DFT results

Q: What does r2SCAN give for CaCu3Ti4O12 (space group Im-3)?
A: The shear modulus G is 123 GPa and the elastic modulus is 312 GPa.
Measurements on it find a Young's modulus of 256 GPa (powder, instrumented indentation).

Task: estimate the r2SCAN result for thallium mercury fluoride (TlHgF₃) (space group R3m, No. 160).
Answer: atomic volume 18.5 Å³ per atom

Task: estimate the r²SCAN+U result for LiMn2(PO4)2 (space group P1).
Answer: maximum local magnetic moment 4.13 Bohr magnetons, μ_0M 0.75 T and ferromagnetic stabilization energy relative to the lowest competing magnetic order 4 meV per magnetic atom

Q: What does HSE06 give for NbTeCl₃ (space group P1̄, No. 2)?
A: The calculated bandgap is 1.96 eV.

Task: estimate the r2SCAN result for the Na-Li-Pb compound Na₂LiPb (space group P4/nmm, No. 129).
Answer: density 4.33 g/cc, decomposition energy (negative if stable) 20 meV atom⁻¹, cohesive energy per atom 1.90 eV per atom and D(E_F) 0.44 per eV per atom

Q: What does HSE06 give for Cu₂GaBS₄ (space group I4̄, No. 82)?
A: The calculated smallest direct gap is 3.08 eV.

Task: estimate the r²SCAN+U result for Rb2CaVF6 (space group Fm-3m).
Answer: shear modulus G 34 GPa and elastic modulus 87 GPa

Q: What does PBE give for bismuth telluride (Bi₂Te₃) (space group Pnma, No. 62)?
A: The total magnetic moment per atom is 0.00 μB/atom.

Q: What does HSE06 give for cesium cadmium scandium sulfide (CsCd₃ScS₅) (space group R3m, No. 160)?
A: The calculated smallest direct gap is 2.68 eV.

Q: What does r²SCAN+U give for titanium oxide (Ti₃O₅) (space group C2/m, No. 12)?
A: The atomic volume is 11.2 Å³ per atom.
Experimentally, Ti3O5 (C2/m) has a volume of 10.93 Å³/atom (diffraction).

Q: What does HSE06 give for barium dysprosium gallium oxide (Ba₁₈Dy₇Ga₅O₃₆) (space group Amm2, No. 38) (remark: 4f levels left out)?
A: The calculated bandgap is 3.90 eV.

Task: estimate the r2SCAN result for zirconium tantalum arsenide (ZrTaAs) (space group I4/mmm, No. 139).
Answer: density 10.44 g/cc, decomposition energy (negative if stable) 24 meV atom⁻¹, cohesive energy per atom 6.37 eV per atom and D(E_F) 0.45 per eV per atom

Q: What does r2SCAN give for Cs2KOsO6 (space group Imm2)?
A: The density is 5.28 g/cc, the decomposition energy (negative if stable) is 15 meV atom⁻¹ and the cohesive energy per atom is 4.17 eV per atom.

Task: estimate the PBEsol+DMFT at 600 K, paramagnetic result for 4H-BaRhO3 (space group P63/mmc) (double counting: following, kelvin: 600).
Answer: DMFT bandgap E_g in the PM phase 0.0 eV, DFT+DMFT mass enhancement factor 1.5, DMFT-calculated electronic heat capacity coefficient per f.u. 22.1 mJ/(mol K²), largest long-time local moment (z component, paramagnetic DMFT) 0.4 Bohr magnetons and highest DMFT-calculated instantaneous local moment along the quantization axis 1.38 Bohr magnetons

Task: estimate the HSE06 result for Hf4Ta2O13 (space group P1).
Answer: atomic volume 10.5 Å³ per atom

Task: estimate the r²SCAN+U result for potassium palladium vanadium fluoride (KPdVF₇) (space group C2/c, No. 15).
Answer: maximum local magnetic moment 1.39 Bohr magnetons, μ_0M 0.00 T and ferromagnetic stabilization energy relative to the lowest competing magnetic order -25.6 meV per magnetic atom

Task: estimate the r²SCAN+rVV10 result for lithium bismuth oxide (LiBiO₂) (space group Ibam, No. 72).
Answer: atomic volume 14.3 Å³ per atom
Experimentally, it has a volume of 14.51 Å³/atom (diffraction).

Task: estimate the r2SCAN result for Cs2SbBr6 (space group R-3m).
Answer: density 4.34 g/cc, decomposition energy (negative if stable) 15 meV atom⁻¹, cohesive energy per atom 2.62 eV per atom and D(E_F) 0.46 per eV per atom

Task: estimate the r2SCAN result for CuInMo2O8 (space group R-3).
Answer: total magnetic moment per atom 0.00 μB/atom

Task: estimate the r2SCAN result for sodium niobium molybdenum selenide (NaNbMo₂Se₃) (space group P2₁/m, No. 11).
Answer: E_f -0.77 eV per atom

Task: estimate the r²SCAN+rVV10 result for cesium lithium lutetium fluoride (Cs₂LiLuF₆) (space group Fm3̄m, No. 225).
Answer: atomic volume 16.4 Å³ per atom

Task: estimate the r2SCAN result for magnesium iron tin sulfide (Mg₃Fe₂SnS₈) (space group R3̄m, No. 166).
Answer: total magnetic moment per atom 0.00 μB/atom

Task: estimate the r²SCAN+U result for MgMn2SeF4 (space group P-4m2).
Answer: atomic volume 16.6 Å³ per atom

Q: What does r²SCAN+rVV10 give for Y2Pd3Te3 (space group Cc)?
A: The total magnetic moment per atom is 0.00 μB/atom.

Task: estimate the r²SCANh result for magnesium cadmium tungsten oxide (MgCd₂WO₆) (space group R3, No. 146).
Answer: calculated bandgap 3.85 eV

Q: What does optB86b-vdW give for LaSiBr (space group P-3m1)?
A: The E_f is -1.35 eV per atom.

Q: What does r2SCAN give for Mn₂ScO₅(OH) (space group Cm, No. 8)?
A: The density is 4.48 g/cc, the decomposition energy (negative if stable) is -5 meV atom⁻¹ and the cohesive energy per atom is 5.33 eV per atom.

Q: What does r2SCAN give for the Ca-Co compound CaCo (space group P6₃/mmc, No. 194)?
A: The atomic volume is 22.8 Å³ per atom.

Task: estimate the HSEsol result for barium tantalum sulfide (Ba₅Ta₄S₁₅) (space group R3̄m, No. 166).
Answer: calculated smallest direct gap 0.82 eV, calculated band gap including spin-orbit coupling 0.71 eV, density 5.56 g/cc and decomposition energy (negative if stable) 26 meV atom⁻¹

Q: What does r2SCAN give for the Fe-Co compound FeCo₃ (space group Immm, No. 71)?
A: The maximum local magnetic moment is 3.01 Bohr magnetons, the μ_0M is 2.24 T, the absolute value of the spin polarization at E_F is 64 % and the ferromagnetic stabilization energy relative to the lowest competing magnetic order is 329 meV per magnetic atom.

Task: estimate the r2SCAN result for the Sr-Rh-Ga compound SrRh₂Ga₂ (space group I4/mmm, No. 139).
Answer: E_f -0.76 eV per atom

Q: What does r²SCAN+U+V give for scacchite (MnCl2) (space group R-3m) (element: Mn)?
A: The mean U_LR (r2SCAN) is 4.00 eV and the average intersite interaction V with the ligands from r2SCAN linear-response theory is -0.02 eV.